r2SCAN+rVV10 predicts that triclinic BaSbSe2F (space group P-1, No. 2) has a bulk modulus of 27 GPa. r2SCAN+rVV10 predicts that tetragonal Ga2BiP (space group P-4m2, No. 115) has a net magnetic moment of 0.00 μB/atom. the study of a defect (r2SCAN, against HSE06's band edges) predicts that a copper substitutional on bismuth in sillenite-type bismuth silicon oxide has a defect's formation energy in mid-gap, under the growth that favours it of 1.41 eV. r²SCAN gives the (331) surface of Ta2WRu (space group Fm-3m) a work function of 4.38 eV. r2SCAN, against HSE06's band edges predicts that interstitial hydrogen in δ-tungstia has a formation energy of interstitial H⁺ at the valence-band top, from H2 gas of -2.42 eV. r2SCAN, against HSE06's band edges gives interstitial zinc in cubic LaY3O6 (space group Ia-3, No. 206) a defect's donor level, below the conduction-band bottom of 1.18 eV, a defect's acceptor level, above the valence-band top of 4.60 eV and a defect's deepest level, from the nearer band edge of 1.18 eV. r2SCANh predicts that triclinic Hg7Zn8SnS16 (space group P1, No. 1) has a volume of 22.7 Å³/atom. HSE06 gives rock-salt ytterbium(II) oxide a computed band gap of 0.63 eV. In the lab, YbO (Fm-3m) shows a band gap of 0.25 eV (film, optical absorption). r2SCAN, of the electrons alone, at long wavelengths predicts that AlTaO4 (space group Pbcn) has a birefringence of 0.115 and a refractive index of 2.121. r2SCAN+rVV10 predicts that Cu3TaTe4 (space group I-42m) has a shear modulus of 15 GPa and a Young's modulus of 41 GPa. r²SCAN predicts that a (0001)-oriented surface of rhombohedral MgHfO3 (magnesium hafnate) (space group R-3, No. 148) (slab: large) has an adsorption energy of F by the try's functional of 1.596 eV. r²SCAN predicts that G-lanthanum pyrosilicate (space group P2_1/c, No. 14) has a net magnetic moment of 0.00 μB/atom.